## strontium titanate (space group P4mm)
MACE-MPA-0 (machine-learned potential) results
mean atomic volume: 12.4 Å³/atom
lab value: SrTiO3 (Pm-3m): volume 11.85 Å³/atom (diffraction)

## AlGaInN₃ (space group Cm), +2% uniaxial strain along [100]
SevenNet-0 (machine-learned potential) results
mean atomic volume: 12.8 Å³/atom

## As₃Ga₂In (space group Cm)
PET-MAD-S 1.6 (machine-learned potential) results
mean atomic volume: 24.7 Å³/atom

## C₅Si₄Sn (space group R3m), +0.5% biaxial strain in the (0001) plane
SevenNet-l3i5 (machine-learned potential) results
mean atomic volume: 11.7 Å³/atom

## TaNbCN (space group R3m)
MACE-MPA-0 (machine-learned potential) results
mean atomic volume: 11.2 Å³/atom

## YScO3 (space group Pm-3m)
r2SCAN meta-GGA results
mean atomic volume: 12.7 Å³/atom

## zinc germanium nitride (space group R3m)
PET-OMAD-S+D3(BJ) (machine-learned potential) results
mean atomic volume: 11.3 Å³/atom
lab value: ZnGeN2 (Pna21): volume 11.40 Å³/atom (diffraction)

## barium zincate (space group P3₁21)
GGA-PBE results
mean atomic volume: 17.6 Å³/atom
lab value: volume 17.00 Å³/atom (diffraction)

## NaLiS2 (space group P63/mmc)
GGA-PBEsol results
mean atomic volume: 19.1 Å³/atom

## Al₆As₃NP₂ (space group P3m1)
r2SCAN meta-GGA results
mean atomic volume: 19.8 Å³/atom

## LuGaYN3 (space group Imm2)
r2SCAN+rVV10 results
mean atomic volume: 12.5 Å³/atom

## Ag₂AlLi (space group P4/mmm)
BLYP results
mean atomic volume: 17.1 Å³/atom
lab value: Ag2AlLi (Fm-3m): volume 15.74 Å³/atom (diffraction)

## skutterudite cobalt triantimonide
GGA-PBE results
mean atomic volume: 23.6 Å³/atom
lab value: volume 23.05 Å³/atom (diffraction)

## In₄NSb₃ (space group P4̄3m)
DFT-LDA results
mean atomic volume: 28.3 Å³/atom

## AgAlPtRu₂ (space group I4mm), +3% uniaxial strain along [110]
MACE-MPA-0 (machine-learned potential) results
mean atomic volume: 14.9 Å³/atom

## Al₄In₂NSb₅ (space group P3m1), at 1.5 GPa
DFT-LDA results
mean atomic volume: 26.4 Å³/atom

## tetragonal WSi2 (space group I4/mmm)
GGA-PBE results
mean atomic volume: 13.7 Å³/atom
lab value: volume 13.48 Å³/atom (diffraction)

## Y2ScAlO6 (space group P4/mmm)
r2SCAN meta-GGA results
mean atomic volume: 11.3 Å³/atom

## CoGeTi (space group P6̄2m), +0.8% biaxial strain in the (0001) plane
MACE-MPA-0 (machine-learned potential) results
mean atomic volume: 13.9 Å³/atom

## MgS₃Zn₂ (space group P3m1), +1% biaxial strain in the (0001) plane
DFT-LDA results
mean atomic volume: 19.8 Å³/atom

## CoNi₂Pd (space group C2/m)
GGA-PBEsol results
mean atomic volume: 11.6 Å³/atom

## nickel germanide (space group P2₁3)
DFT-LDA results
mean atomic volume: 12.2 Å³/atom
lab value: NiGe (Pnma): volume 13.40 Å³/atom (diffraction)

## 4H-germanium (space group P6₃/mmc), +0.75% biaxial strain in the (10-10) plane
MACE-MPA-0 (machine-learned potential) results
mean atomic volume: 23.7 Å³/atom
lab value: unstrained Ge (Fd-3m): volume 22.63 Å³/atom (298 K, diffraction)

## Mn₃Ni₃Sn₂ (space group Pm), -1.2% uniaxial strain along [100]
MACE-MPA-0 (machine-learned potential) results
mean atomic volume: 14.2 Å³/atom